Compound & Space group & Case & Method & Result & experiment \\
\hline
LiIrSe2 & R-3m & +3% biaxial strain in the (11-20) plane & revPBE0 & computed minimum direct band gap 2.570 eV & - \\
orthorhombic CuInSSe & I2$_{1}$2$_{1}$2$_{1}$ & ε_[001] = -2.25%, uniaxial & HSE06 & computed minimum direct band gap 1.037 eV; E(ε) − E(0) 1.548 meV atom⁻¹; uniaxial normal stress (compression negative) -0.936 GPa & unstrained CuInSSe (alloy, I-42d): band gap = 1.2 eV \\
hexagonal magnesium boron nitride & - & (11$\bar{2}$0) biaxial strain, ε = +1% & vdW-DF2 & computed minimum direct band gap 1.472 eV & - \\
cubic barium aluminum niobate (Ba$_{2}$AlNbO$_{6}$) & Fm$\bar{3}$m & ε_[111] = +2%, uniaxial & LDA & computed minimum direct band gap 2.937 eV & - \\